Computed values

Compound	Space group	Case	Theory	Result	experiment
rhombohedral MgSc2SiO6	#148	-	MACE-MPA-0 (machine-learned potential)	formation energy from the elements -3.2 eV atom⁻¹	-
ZrCd2	I41/amd	-0.75% biaxial strain in the (001) plane	PET-OMAD-S (machine-learned potential)	atomic volume 21 Å3/atom	-
orthorhombic Mn3C4	#71	cell parameters taken from Mn3B4	GGA-PBEsol	computed E_gap 0.0 eV	-
rhombohedral Hf5Ti2N3	#166	-	GGA-PBEsol	formation energy from the elements -1.1 eV atom⁻¹	-
SrCd2YTe4	P2/m	-	r²SCAN	formation energy from the elements -1.1 eV atom⁻¹	-
hexagonal HfS2 (hafnium disulfide)	#194	cell parameters taken from TiS2	rev-vdW-DF2	average DOS within approximately ±0.2 eV of the Fermi level 0.138 states/eV per atom	-
monoclinic Hf3ZrS8	#10	-	HSE06+D3	atomic volume 23 Å3/atom	-
triclinic NaC9H7O7	#2	-	GGA-PBEsol	atomic volume 10 Å3/atom	volume = 10.08 Å³/atom (296 K, diffraction)